{"formula": "orthorhombic Ba2SiO4", "case": "substitutional strontium impurity at the barium site (7-fold site), site fraction 1/8", "xc": "DD-r²SCANH", "theoretical widest gap near the Fermi level [eV]": 7.987, "theoretical gap between filled and empty levels [eV]": 7.987}
{"formula": "As1 F6 H1 K2", "sg": "#1", "case": "neutral vacant fluorine site (site 5 of 6), 30-atom supercell", "xc": "DSH", "theoretical widest gap near the Fermi level [eV]": 6.262, "theoretical gap between filled and empty levels [eV]": 6.262, "net spin moment of the cell [μB]": 1, "largest spin moment on one atom [μB]": 0.212}
{"formula": "F5 Sr1 W1", "sg": "#15", "case": "substitutional niobium impurity at the tungsten site, site fraction 1/4", "xc": "r²SCAN+D3(BJ)-ATM", "remark": "doubtful: the cells may be in different spin or electronic states, so their differences needn't come from the stated change", "theoretical widest gap near the Fermi level [eV]": 0.215}
{"formula": "AgHg2BSe4", "sg": "I-4", "xc": "SCAN0", "theoretical widest gap near the Fermi level [eV]": 1.337, "theoretical gap between filled and empty levels [eV]": 1.337}
{"formula": "Ge1 H1 In1 Sr1", "sg": "#156", "case": "neutral vacant indium site, 36-atom supercell", "xc": "DFT-HSE06", "theoretical widest gap near the Fermi level [eV]": 0.722, "theoretical gap between filled and empty levels [eV]": 0.000}
{"formula": "F1 H2 O1 Rb1", "sg": "#62", "case": "substitutional bromine impurity at the fluorine site, site fraction 1/8", "xc": "PBEsol+D3", "theoretical widest gap near the Fermi level [eV]": 4.903, "theoretical gap between filled and empty levels [eV]": 4.903}
{"formula": "Cu2 Mg1 S3 Se1 Si1", "sg": "#8", "case": "substitutional bromine impurity at the sulfur site (site 2 of 2), site fraction 1/12", "xc": "B3LYP", "theoretical widest gap near the Fermi level [eV]": 1.411, "theoretical gap between filled and empty levels [eV]": 1.411, "net spin moment of the cell [μB]": 1, "largest spin moment on one atom [μB]": 0.267}
{"formula": "monoclinic fergusonite LuNbO4", "case": "substitutional lead impurity at the lutetium site, site fraction 1/4", "xc": "DFT-HSE06", "remark": "doubtful: a missing or small moment may come from starting with too little spin, or none", "theoretical widest gap near the Fermi level [eV]": 2.835, "theoretical gap between filled and empty levels [eV]": 0.000}
{"formula": "Mg1 S2 Zn1", "sg": "#33", "case": "substitutional selenium impurity at the sulfur site (site 2 of 2), site fraction 1/16", "xc": "GW (G0W0@r²SCAN)", "theoretical widest gap near the Fermi level [eV]": 4.428, "theoretical gap between filled and empty levels [eV]": 4.428}
{"formula": "Mg6 S5 Se1", "sg": "#12", "case": "substitutional arsenic impurity at the selenium site, site fraction 1/6", "xc": "DFT-HSE06", "theoretical widest gap near the Fermi level [eV]": 1.801, "theoretical gap between filled and empty levels [eV]": 0.895, "net spin moment of the cell [μB]": 1, "largest spin moment on one atom [μB]": 0.440}
{"formula": "B-type Sc2O3", "sg": "C2/m", "case": "Pt substituting for Sc (site 3 of 3), 1 in 12", "xc": "DFT-HSE06", "theoretical widest gap near the Fermi level [eV]": 2.336, "theoretical gap between filled and empty levels [eV]": 2.336, "net spin moment of the cell [μB]": 1, "largest spin moment on one atom [μB]": 0.543, "experiment": "undoped Sc2O3 (Ia-3): band gap = 6.0 eV (approximate)"}
{"formula": "cubic CdSe", "sg": "#216", "xc": "PBEsol+D3(BJ)", "theoretical widest gap near the Fermi level [eV]": 0.458, "theoretical gap between filled and empty levels [eV]": 0.458, "experiment": "band gap = 1.7 eV (sphalerite, 300 K, direct)"}
{"formula": "CdZn3STe3", "sg": "Pm", "case": "neutral Te vacancy (site 6 of 6), 32-atom cell", "xc": "DFT-HSE06", "theoretical widest gap near the Fermi level [eV]": 1.753, "theoretical gap between filled and empty levels [eV]": 1.753}
{"formula": "Al1 Be4 Co1", "sg": "#216", "xc": "HSE03", "theoretical widest gap near the Fermi level [eV]": 0.541, "theoretical gap between filled and empty levels [eV]": 0.541}
{"formula": "Ni1 O4 W1", "sg": "#13", "xc": "DFT-HSE06", "remark": "not the ground state", "theoretical widest gap near the Fermi level [eV]": 3.642, "theoretical gap between filled and empty levels [eV]": 3.642, "largest spin moment on one atom [μB]": 1.757, "experiment": "band gap = 2.97 eV (wolframite), ordered moment = 2.25 μB (single crystal, for Ni, single-crystal neutron diffraction)"}
{"formula": "Cs2 P2 Se6 Zn1", "sg": "#2", "case": "substitutional arsenic impurity at the selenium site (site 1 of 6), site fraction 1/24", "xc": "DFT-HSE06", "theoretical widest gap near the Fermi level [eV]": 1.363, "net spin moment of the cell [μB]": 1, "largest spin moment on one atom [μB]": 0.278}
{"formula": "In1 S1 Sb1", "sg": "#12", "case": "substitutional tellurium impurity at the sulfur site, site fraction 1/12", "xc": "B1WC", "theoretical widest gap near the Fermi level [eV]": 1.736, "theoretical gap between filled and empty levels [eV]": 1.736}
{"formula": "BaHOCl", "sg": "Pnma", "case": "neutral Cl vacancy, 32-atom cell", "xc": "GW (G0W0@HSE06)", "theoretical widest gap near the Fermi level [eV]": 4.164, "theoretical gap between filled and empty levels [eV]": 2.407}
{"formula": "Pb1 S2 Sn1", "sg": "#1", "xc": "DFT-HSE06", "remark": "doubtful: this method may have relaxed the cell to another structure than the given one", "theoretical widest gap near the Fermi level [eV]": 0.476, "theoretical gap between filled and empty levels [eV]": 0.476, "experiment": "Pb1 S2 Sn1 (Pnma): optical gap = 1.05 eV"}
{"formula": "Ag2 Al1 In1 Te4", "sg": "#82", "xc": "DFT-HSE06", "theoretical widest gap near the Fermi level [eV]": 1.559, "theoretical gap between filled and empty levels [eV]": 1.559}
{"formula": "Bi1 In1 S3", "sg": "#62", "case": "substitutional arsenic impurity at the bismuth site, site fraction 1/8", "xc": "GW (G0W0@PBE)", "theoretical widest gap near the Fermi level [eV]": 2.084, "theoretical gap between filled and empty levels [eV]": 2.084, "experiment": "Bi1 In1 S3 (Pnma): band gap = 1.3 eV (film, 500 nm, optical absorption)"}
{"formula": "Ga2 Te5", "sg": "#12", "xc": "HSE06+D3(BJ)", "theoretical widest gap near the Fermi level [eV]": 0.841, "theoretical gap between filled and empty levels [eV]": 0.841, "experiment": "Ga2 Te5 (I4/m): smallest direct gap = 1.36 eV (film, optical absorption corrected for scattering)"}
{"formula": "tetragonal spinel GeCu2O4", "case": "substitutional aluminum impurity at the copper site, site fraction 1/8", "xc": "DFT-HSE06", "theoretical widest gap near the Fermi level [eV]": 2.591, "theoretical gap between filled and empty levels [eV]": 0.000}
{"formula": "Bi1 La1 O4", "sg": "#14", "case": "substitutional fluorine impurity at the oxygen site (site 4 of 4), site fraction 1/16", "xc": "r²SCAN+D4", "theoretical widest gap near the Fermi level [eV]": 2.086, "theoretical gap between filled and empty levels [eV]": 0.000}
{"formula": "Al3As2Sb", "sg": "Pm", "case": "neutral H interstitial, 48-atom cell", "xc": "DFT-PBEsol", "theoretical widest gap near the Fermi level [eV]": 0.927, "theoretical gap between filled and empty levels [eV]": 0.000}
{"formula": "Mg1 Se2 Zn1", "sg": "#8", "case": "biaxial ε_∥ = +0.8% in (10-10) ∥ {211}_cubic", "xc": "DFT-HSE06", "theoretical widest gap near the Fermi level [eV]": 2.706, "theoretical gap between filled and empty levels [eV]": 2.706}
{"formula": "ZnInAlO4", "sg": "Cmcm", "xc": "DFT-PBEsol", "theoretical widest gap near the Fermi level [eV]": 1.499, "theoretical gap between filled and empty levels [eV]": 1.499}
{"formula": "Al4 Ga1 In1 P6", "sg": "#156", "case": "neutral vacant aluminum site (site 2 of 4), 36-atom supercell", "xc": "HSEsol", "theoretical widest gap near the Fermi level [eV]": 0.864, "net spin moment of the cell [μB]": 2.991, "largest spin moment on one atom [μB]": 0.316}
{"formula": "Sr3SiO5", "sg": "I4/mcm", "case": "Ba substituting for Sr (8-fold site), 1 in 12", "xc": "DFT-HSE06", "theoretical widest gap near the Fermi level [eV]": 5.270, "theoretical gap between filled and empty levels [eV]": 5.270}
{"formula": "Mg1 N3 Sc1 Sn1", "sg": "#9", "case": "substitutional phosphorus impurity at the nitrogen site (next to 1 Mg, 2 Sc and 1 Sn), site fraction 1/24", "xc": "DFT-HSE06", "theoretical widest gap near the Fermi level [eV]": 2.932, "theoretical gap between filled and empty levels [eV]": 2.932}
{"formula": "Ag1 Al1 O2", "sg": "#33", "case": "substitutional tantalum impurity at the silver site, site fraction 1/8", "xc": "DFT-HSE06", "theoretical widest gap near the Fermi level [eV]": 0.769, "theoretical gap between filled and empty levels [eV]": 0.667, "experiment": "undoped Ag1 Al1 O2 (Pna21): band gap = 2.83 eV"}
{"formula": "As2 Ca1 In2 O7", "sg": "#155", "case": "substitutional sulfur impurity at the oxygen site (2-fold site), doped with 3.57% sulfur", "xc": "DFT (LDA)", "theoretical widest gap near the Fermi level [eV]": 2.196, "theoretical gap between filled and empty levels [eV]": 2.196}